First-principles data

TaReB in Ima2 by DFT-r2SCAN → crystal density 16.77 g/cm^3, energy relative to competing phases 154 meV/atom, E_coh per atom 7.72 eV atom⁻¹, DOS at the Fermi level 0.54 per eV per atom
Mn2Co4AlSn in R-3m, double counting: fixed, bands: pbesol, kelvin: 600 by PBEsol+DMFT at 600 K with a fixed double counting → resistivity change with the assumed scattering rate scaled by 0.1 14 %, paramagnetic PF (DMFT, 600 K) 0.3 μW/(cm K²), paramagnetic DMFT electronic thermal conductivity at 600 K 8.6 W m-1 K-1
D8m pentavanadium trisilicide by DFT-r2SCAN → formation enthalpy -0.62 eV atom⁻¹ [measured: formation enthalpy -395 kJ/mol]
Na2ZnF4 in Pbam by DFT-r2SCAN → shear modulus G 30 GPa, E-modulus 78 GPa
germanium monoxide in P212121 by DFT-r2SCAN → lattice thermal conductivity along the most conductive direction at 300 K (BTE, r2SCAN) 2.75 W m-1 K-1
BiSn2O6 in P42/mnm by G₀W₀@r2SCAN → reduction in band dispersion at EF by G₀W₀ corrections to r²SCAN -13 %, occupied band width W_occ (G0W0 starting from r²SCAN) 9.88 eV, quasiparticle renormalization factor Z at EF from G₀W₀ on top of r²SCAN 0.58
Pt3Sn2S2 in R-3m by DFT-r2SCAN → cell volume per atom 20.4 Å³/atom
beryllium selenate in I-4 by DFT-r2SCAN → shear modulus G 29 GPa, E-modulus 68 GPa
Ge2Te3 in R-3 by DFT-HSE06 → computed electronic band gap 1.76 eV
BaMg2Te3 in Cmcm by DFT-r2SCAN → computed electronic band gap 1.90 eV
zinc silicate in Fd-3m by DFT-r2SCAN → crystal density 5.48 g/cm^3, energy relative to competing phases 100 meV/atom, E_coh per atom 4.87 eV atom⁻¹ [measured: Zn2SiO4 (willemite, R-3): density 4 g/cm³ (specific gravity of mineral)]
Be5Si3 (150) surface in Cmcm by DFT-r2SCAN → workfunction 4.50 eV
gadolinium pyrosilicate in P21/c by DFT-r2SCAN → TDDFT absorption depth at 30.4 nm 14.1 nm, TDDFT absorption depth at 58.4 nm 6.9 nm, reflectance at a wavelength of 30.4 nm from time-dependent density functional theory 2.14 %, reflectance at a wavelength of 58.4 nm from time-dependent density functional theory 11.3 %
MgCd2GeTe2Se2 in P3m1 by r2SCAN+rVV10 → magnetic moment per atom 0.00 μB/atom
wurtzite BAs in P63mc by DFT-r2SCAN → shear modulus G 139 GPa, E-modulus 314 GPa [measured: BAs (cubic, F-43m): Young's modulus 388 GPa (single crystal); BAs (zinc blende, F-43m): shear modulus 128 GPa (single crystal, from measured elastic constants)]
CuGaSb2 in Pca21 by r2SCAN+rVV10 → formation enthalpy 0.05 eV atom⁻¹
CdGa3SnP5 (102) surface in P1 by r2SCAN+rVV10 (remark: may be polar) → specific surface energy 1.07 J/m2
Ti4NbN3 in P63/mmc by DFT-r2SCAN → formation enthalpy -1.48 eV atom⁻¹
MgB4 in Pnma by DFT-r2SCAN → cell volume per atom 8.9 Å³/atom [measured: volume 9.04 Å³/atom (diffraction)]
Mg2Zn5Al2O14H14Br4Cl2F4 in P1 by r2SCAN+rVV10 → computed Kane energy parameter of the lowest vertical band-to-band transition 0.00 eV
RaAg in Cmcm by anisotropic Eliashberg theory in r2SCAN → Tc within anisotropic Migdal-Eliashberg theory at the r2SCAN level 0.0 K
Co3Si2P4 (010) surface in P21/c by DFT-r2SCAN → workfunction 4.83 eV
Sc2MgO in R-3m by DFT-r2SCAN → 300 K resistivity of 8-nm-wide square nanowires from r2SCAN, corrected for spin-orbit interaction where applicable 66.3 uOhm cm, electron mean free time in the Drude model at 300 K 10.3 fs, electrical resistivity due to phonon scattering at 77 K in the Ziman approximation, using r2SCAN with any correction for spin-orbit interaction 4.56 uOhm cm, unscreened plasma frequency ωp from the r²SCAN functional 3.09 eV, r2SCAN phonon-limited temperature coefficient of resistivity α at 300 K with any correction for spin-orbit coupling 0.406 % per K, resistivity anisotropy ρ_max/ρ_min (r2SCAN, with any spin-orbit correction) 1.29
Ta3Tc in P4/mmm, spin-orbit: if heavy by the bands' velocities (r2SCAN, with PBEsol's spin-orbit correction) → ωp (r2SCAN + SOC correction, if any) 6.59 eV
rock-salt hafnium carbide in Fm-3m by DFT-r2SCAN → shear modulus G 195 GPa, E-modulus 463 GPa [measured: shear modulus 195 GPa (room-temperature experiment of Brown et al. 1966), Young's modulus 410 GPa (reference value at or below room temperature)]
Ca2YCu2Si2S in P21/m by DFT-r2SCAN → crystal density 3.92 g/cm^3, energy relative to competing phases 79 meV/atom, E_coh per atom 4.53 eV atom⁻¹, DOS at the Fermi level 0.39 per eV per atom
beta-chromium phosphate (112) surface by r2SCAN+U → valence band maximum below the vacuum level 7.34 eV
gallium antimonate (110) surface in I41md by DFT-r2SCAN → specific surface energy 1.34 J/m2
Ba2WO5 in Pnma by DFT-HSE06 → computed minimum direct band gap 4.32 eV [measured: band gap 3.9 eV (powder, UV-vis diffuse reflectance)]
cubic perovskite strontium manganite by HSE06, on the structure from r2SCAN+U → ε∞ 7.28 [measured: electronic permittivity 7.6 (cubic perovskite, ceramic, 300 K, infrared reflectivity above the phonon frequencies)]
Ag2CdSiTe4 in I-4, temperature: 600, bands: hse06, carriers: holes, doping: 19 by r2SCAN's bands fitted to HSE06's (with spin-orbit coupling) → HSE06+SOC band gap of the bands used 1.22 eV
NbB12 in Fm-3m by DFT-r2SCAN → cell volume per atom 7.6 Å³/atom